First-principles data

alpha-manganese arsenide by r2SCAN → ρ 6.21 g/cc, formation energy ΔEcp relative to the most competing phases -72 meV atom⁻¹, E_coh per atom 3.50 eV per atom, D(EF) 0.40 per eV per atom; vs expt.: density = 6.17 g/cm³ (powder, 293 K)
wurtzstannite MnCu2GeSe4 by r2SCAN → ΔEf -0.45 eV per atom
cadmium(II) hydroxide [Pna21] by r2SCAN+D4 → cell volume per atom 9.9 Å3/atom; vs expt.: Cd(OH)2 (Cm): volume = 9.85 Å³/atom (diffraction)
manganese monogermanide [P63/mmc] by r2SCAN → cell volume per atom 16.3 Å3/atom
ScTl5O4 [C2/m] by r2SCAN+rVV10 → bulk elastic modulus 28 GPa
Ni5Gd [P6/mmm] by r2SCAN → largest local moment 7.09 μB, magnetisation μ0M 0.76 T, magnitude of the spin polarization at the Fermi level 56 %, energetic preference for ferromagnetism over the lowest-lying alternative ordering -18.3 meV per magnetic atom; vs expt.: saturation moment per atom = 1.087 μB (polycrystal, 2 K, SQUID magnetometry up to 7 T)
BiPdSe [P213] by a Pourbaix diagram (r2SCAN, with tabulated energies of ions and oxides) → dissolved plus gaseous atom fraction on an O- and H-free basis (pH = 1, E = 0.8 V) 67 %, V(O-containing solid products)/V(parent) at pH 1, E = 0.8 V 0.4, Gibbs free energy relative to the stable Pourbaix phases at 0.8 V and pH 1 0.46 eV per atom
lithia [Fm-3m] by the RPA on the volume (on PBEsol's orbitals) → RPA equilibrium volume 8.06 Å3/atom; vs expt.: volume = 8.19 Å³/atom (diffraction)
K3SbS4 [I-43m], gap: HSE06 by the Bethe-Salpeter equation (on r2SCAN's bands) → lowest singlet exciton binding energy from the Bethe–Salpeter equation 1.151 eV, splitting between the lowest singlet and the lowest bright exciton 473 meV, total oscillator strength f_tot of the first bright exciton 1.89 per nm³, lowest bright exciton oscillator strength for optimally polarised light 1.9 per nm³, singlet–triplet energy gap ΔEST 341.4 meV
CrFeS2 [P-3m1] by r2SCAN → magnetization M 0.00 μ_B/atom
CsCl-type AgLa by PBE → magnetization M 0.00 μ_B/atom
SrCa2Br6 [R-3] by r2SCAN+rVV10 → cell volume per atom 33.6 Å3/atom
TaCoTe2 [P3m1] by r2SCAN+rVV10 → ΔEf -0.39 eV per atom
Pt2IrV [P4/mmm] by r2SCAN → shear modulus G 149.9 GPa, E 382 GPa
cadmium(II) sulfate [Cmcm] by r2SCAN → calculated minimum direct energy gap 4.41 eV
CsKLi2Br4 [I-4] by r2SCAN → ΔEf -1.84 eV per atom